Computed values

CaClO (space group C2/m, #12) by r2SCAN+D3(BJ) -> theoretical energy band gap 3.48 eV
(11-20) AlAs3Ga3P surface (space group P3m1, #156), 7.9 Å film by HSE06 -> theoretical energy band gap 2.18 eV
(11-20) Hf2N2Zr surface (space group R3m, #160), 8.0 Å film by vdW-DF-cx -> theoretical energy band gap 0.00 eV
SrHN (space group Pnma), (010) surface, 5.8 Å film by GW (G₀W₀@r2SCAN) -> theoretical energy band gap 2.19 eV
(001) MoO6V2 surface (space group P42/mnm, #136), 8.2 Å film by HSEsol -> theoretical energy band gap 0.00 eV
Cd2HgTe6Zn3 (space group Cm, #8) by PBEsol -> theoretical energy band gap 0.56 eV
(100) Bi4SeY5 surface (space group I4/m, #87), 9.7 Å film by vdW-DF-cx -> theoretical energy band gap 0.00 eV
(11-20) La2PdPt3Sn2 surface (space group P3m1, #156), 9.2 Å film by HSE06 -> theoretical energy band gap 0.00 eV
(110) MoNb2Zr surface (space group P4/mmm, #123), 9.1 Å film by HSE06 -> theoretical energy band gap 0.00 eV
(100) Ca2O4Sn surface (space group Pbam, #55), 14.3 Å film by HSE06 -> theoretical energy band gap 3.07 eV [experimental value: bulk Ca2O4Sn (Pbam): band gap = 5.05 eV]
Zr6CN4O (space group C2) by HSE06 -> theoretical energy band gap 0.00 eV
rock-salt NaBr (space group Fm-3m) by LDA -> theoretical energy band gap 4.07 eV [experimental value: optical gap = 6.7 eV (lowest absorption peak)]